| Crystal | Space group | Case | Method | Average volume per atom [Å3/atom] | observed |
|---|---|---|---|---|---|
| monoclinic SnSiGeAs<sub>4</sub> | P2, monoclinic | - | PBE | 25.0 | - |
| hexagonal boron nitride | - | (0001) biaxial strain, ε = -1% | rVV10 | 9.0 | unstrained BN (P63/mmc): volume 9.04 Å³/atom (diffraction) |